DFT results

| compound | space group | case | method | remark | theoretical E_g [eV] | measured |
|---|---|---|---|---|---|---|
| F | Fmmm | at 4 GPa | PBE0 | - | 6.2 | - |
| orthorhombic SnAuSr2 | Amm2 | at the lattice parameters of Sr2AuAl | HSE06 | - | 0.0 | - |
| Ca3V2O8 | C2/m | -0.75% uniaxial strain along [010] | GW (G0W0@r²SCAN) | - | 5.8 | unstrained Ca3V2O8 (R3c): optical gap 3.55 eV (powder, UV-vis diffuse reflectance onset) |
| trigonal MoRu2TiN4 | P-3m1 | under 12 GPa | LAK | - | 0.0 | - |
| wurtzite zinc telluride | P6_3mc | biaxial ε_∥ = +3%, (11-20) plane | AM05 | - | 0.8 | ZnTe (P63mc): band gap 2.3 eV (nanostructure, micro-photoluminescence of single nanowires at room temperature) |
| TeSe | P63mc | - | HSE06 | - | 0.0 | Se0.5Te0.5 (alloy, P3121): optical gap 0.75 eV (approximate, nominal composition, optical absorption) |
| Co6InSb | P4/mmm | - | r²SCAN | - | 0.0 | - |
| cubic CrInCs2Cl6 | Fm-3m | - | r²SCAN50 | not the ground state | 4.6 | - |
| tetragonal Pd2RhFe | P4/mmm | at the lattice parameters of FeRhNi2 | r²SCAN | - | 0.0 | - |
| monoclinic gallium dibromide | C2/m | under 3 GPa | GW (G0W0@r²SCAN) | - | 4.3 | - |
| orthorhombic C6H3I3 | P2_12_12_1 | under 1.5 GPa | rev-vdW-DF2 | - | 2.6 | - |
| tetragonal AlCu4Sc5 | P4/mmm | - | r²SCAN+D3(BJ)-ATM | - | 0.0 | - |
| monoclinic CrZr5N6 | C2/m | - | r²SCAN | not the ground state | 0.0 | - |
| triclinic Sn6AgPd | P-1 | at the lattice parameters of PdNiSn6 | PBEsol | - | 0.0 | - |
| WO3 | P21/c | - | r²SCAN | - | 2.1 | WO3 (phase not stated): band gap 2.8 eV (indirect, approximate) |
| monoclinic Cd2MgTe3 | C2 | [100]–[010] shear strain: +1.5% | HISS+SOC | - | 1.7 | - |
| trigonal ordered Sr0.25Ba0.75Au | P3m1 | at the lattice parameters of SrCa3Au4 | HISS | - | 0.0 | - |
| monoclinic ordered ZnGeSb1.5P0.5 | C2 | - | HISS+SOC | - | 0.8 | - |
| trigonal AlB5N6 | P3m1 | - | GW (G0W0@PBE) | - | 5.0 | - |
| SrZrO3 | R3c | - | HSE06 | - | 5.3 | - |
| monoclinic W2MnMgO8 | P2 | all spins aligned parallel | B1WC | - | 2.4 | - |
| chalcopyrite AgInSe2 | I-42d | +0.8% uniaxial strain along [001] | GW (G0W0@HSE06) | - | 1.0 | unstrained AgInSe2 (chalcopyrite, I-42d): band gap 1.24 eV (direct) |
| orthorhombic CdPt5 | Cmmm | - | WC | - | 0.0 | - |
| orthorhombic RhSr2CdO5 | Immm | biaxial ε_∥ = -0.75%, (001) plane | HSE06 | - | 0.0 | - |
| orthorhombic ordered CrTeBr0.5I0.5 | Pmm2 | in the ferromagnetic phase | HSE03 | - | 0.0 | - |
| orthorhombic ordered ZrIn0.5Al0.25Ga0.25 | Cmmm | biaxial ε_∥ = +1%, (001) plane | HSE06 | - | 0.0 | - |
| Ga2Se2Te | I41md | +0.5% biaxial strain in the (100) plane | DD-PBE0 | - | 2.6 | - |
| Ta5Pb | Cmmm | - | HSEsol | - | 0.0 | - |
| orthorhombic In2IrCa | Cmcm | at the lattice parameters of SrIrIn2 | LDA | - | 0.0 | - |
| monoclinic Pb3MgS4 | C2/m | - | HSE06 | - | 1.3 | - |
| PbHg2S3 | P3m1 | - | LDA (VWN) | - | 0.3 | - |
| monoclinic Al2Sn6PN | C2/m | - | HSEsol | - | 0.0 | - |